Compound  Symmetry  System  Method  Remark  Result  measured
Nb₃TiSi₂Sn₂  P6̄m2  -  AM05  doubtful: it includes the strain energy of another functional's geometry  E_f -0.30 eV per atom  -
Y₂Co₂O₅  P4₂/m  -  LDA+U  -  net magnetization 0.45 μ_B/atom  -
Ta4VWMn2  P4/mmm  +1% biaxial strain in the (001) plane  r²SCAN  -  density of states within about 0.2 eV of the Fermi energy 0.667 states/eV per atom; strain-induced change in total energy 4.548 meV/atom; avg. in-plane stress (+ = tension) 4.228 GPa  -
CaSbO3  C2/m  -  MACE-MPA-0 (machine-learned potential)  -  polycrystalline shear modulus in the Voigt-Reuss-Hill approximation 35.65 GPa; VRH Young's modulus 97.47 GPa; polycrystalline Poisson's ratio ν (Hill average) 0.367; vL (polycrystal) 5.837 km/s; isotropic aggregate VS 2.674 km/s; θD from elastic constants 372.4 K  -
VSn2PtSe8  P3m1  -0.8% uniaxial strain along [0001]  PBEsol+DMFT  -  maximum PM-phase persistent d-shell moment 1.671 μB; largest instantaneous d-electron local moment 2.260 μB; m*/m_band 2.797  -
C₂₀H₁₆Br₂  P1̄  P = 4.5 GPa  HSE06+D3  -  calculated band gap 3.76 eV  -
Pt5CoCu4Bi2  Cm  -  GGA-PBEsol  -  average volume per atom 15.3 Å³ per atom  -
SnSeO5  C2/c  at 6 GPa  optB88-vdW  -  CBM effective mass 0.60 m0  -
BaSbSe₂F  P2₁/c  -  DD-RSH-CAM  -  calculated band gap 2.39 eV  -
CoCuP  F-43m  on the lattice of CoCuAs  PBEsol+DMFT  -  maximum PM-phase persistent d-shell moment 0.422 μB; largest instantaneous d-electron local moment 1.505 μB; m*/m_band 1.588  -
KAgCl₃  R3̄c  (0001)-plane biaxial strain: -1.6%  HSE  doubtful: the run may have ended in a false, metastable or unconverged electronic or spin state  density of states within about 0.2 eV of the Fermi energy 0.217 states/eV per atom  -
Au₄Bi₃Sb  I4/mmm  -  r²SCAN  -  calculated band gap 0.00 eV  -
VNi₅  C2/m  -  MACE-MPA-0 (machine-learned potential)  -  bulk modulus B0 213 GPa  -
PtRhCo₈  P4/m  (001)-plane biaxial strain: +2%  r²SCAN  doubtful  strain-induced change in total energy 4.234 meV/atom  -
scandium(III) telluride (Sc₂Te₃)  Fddd  -  HSE  -  average volume per atom 30.1 Å³ per atom  volume 29.41 Å³/atom (298 K, diffraction)
orthorhombic bismuth triselenide  Pnma  +1.5% shear deformation between [010] and [001]  r²SCAN  -  mean NN distance 2.767 Å; d_min(Se–first shell) 2.714 Å; maximum distance from Se to its first-shell neighbors 3.241 Å  -
TiMn₂Te₆  P3̄m1  -  LDA  -  density of states within about 0.2 eV of the Fermi energy 0.711 states/eV per atom; DOS spin polarization near EF -29.77 %; max. atomic spin moment ms 2.661 μB; magnetocrystalline anisotropy energy (MAE, easy axis positive) 0.375 meV/atom; uniaxial magnetocrystalline anisotropy constant Ku (positive for easy axis) 2.360 MJ/m³; orbital magnetic moment of the most magnetic element 0.068 μB  -
Fe₇Al₂  P3̄m1  P = 5 GPa  GGA-PBEsol  -  density of states within about 0.2 eV of the Fermi energy 0.899 states/eV per atom; DOS spin polarization near EF -14.70 %; max. atomic spin moment ms 2.216 μB; magnetocrystalline anisotropy energy (MAE, easy axis positive) 0.010 meV/atom; uniaxial magnetocrystalline anisotropy constant Ku (positive for easy axis) 0.151 MJ/m³; orbital magnetic moment of the most magnetic element 0.046 μB  -
Sc₂InS  R3m  -  r²SCAN  -  a-axis length 3.555 Å; cell length c 23.10 Å; mass density 4.665 g/cm³; mean NN distance 2.682 Å  -
IrWO₄  I4₁md  ε_[100] = -1.6%, uniaxial  vdW-DF-cx  -  density of states within about 0.4 eV of the Fermi energy 0.434 states/eV per atom  -
Li3MoO3Cl3  R3  -  PET-OMAD-S (machine-learned potential)  -  average volume per atom 14.6 Å³ per atom  -
AsN₉  R3̄  -  HSE06+D3  -  CBM effective mass 4.03 m0  -
FeCo₃Pt₃  Cm  -  MACE-MPA-0 (machine-learned potential)  -  polycrystalline shear modulus in the Voigt-Reuss-Hill approximation 93.00 GPa; VRH Young's modulus 244.6 GPa; polycrystalline Poisson's ratio ν (Hill average) 0.315; vL (polycrystal) 4.873 km/s; isotropic aggregate VS 2.533 km/s; θD from elastic constants 355.4 K  -
La₃Pd₂O₇  I4/mmm  -  PBEsol+DMFT  -  maximum PM-phase persistent d-shell moment 0.237 μB; largest instantaneous d-electron local moment 1.150 μB; m*/m_band 1.434  -
ZnV₂O₄  I4₁/amd  (001)-plane biaxial strain: +1%  GGA-PBEsol  -  a-axis length 5.907 Å; cell length c 8.293 Å; mass density 5.309 g/cm³; mean NN distance 1.960 Å; d_min(V–first shell) 2.002 Å; maximum distance from V to its first-shell neighbors 2.015 Å  unstrained ZnV2O4 (Fd-3m): density 5100 kg/m³; unstrained ZnV2O4 (I41/amd): a = 5.953, c = 8.374 Å (1.8 K, neutron powder diffraction)
MgAgGaSe₃  Cm  -  PET-OMat-S+D3(BJ) (machine-learned potential)  -  average volume per atom 25.1 Å³ per atom  -
ThCr2Si2-type BaPd2As2  I4/mmm  at 3 GPa  r²SCAN  -  average volume per atom 20.5 Å³ per atom  -
ZrW₂S₈  P3̄m1  -  HSE06+D3(BJ)  -  calculated minimum vertical band gap 1.275 eV  -
SrPbMgH₆  P3m1  +1.2% shear deformation between [0001] and [11̄00]  HSE06+BSE  -  median photon energy of the optical transitions 4.115 eV  -
TaSn2  P6422  -  OFR2  -  density of states within about 0.2 eV of the Fermi energy 0.494 states/eV per atom; ΔE relative to Fddd 123.2 meV/atom  -
BaAg₂GaSe₄  I4̄2m  -  PET-OMAD-S (machine-learned potential)  -  average volume per atom 25.1 Å³ per atom  -
In  Pa-3  -  HSE12s  -  density of states within about 0.2 eV of the Fermi energy 0.447 states/eV per atom  -